{"compound": "GaAl2N3", "space_group": "P3m1", "system": "+2% biaxial strain in the (0001) plane", "experimental value": "GaAl2N3 (alloy, P63mc): band gap = 4.87 eV (film, optical transmittance and reflectance)", "method": "PBEsol+D3(BJ)", "calculated smallest direct gap [eV]": 2.864}
{"compound": "In2SnS5", "space_group": "P1", "method": "HISS", "calculated smallest direct gap [eV]": 3.078, "hole mass (harmonic mean over directions) [m_e]": 0.893}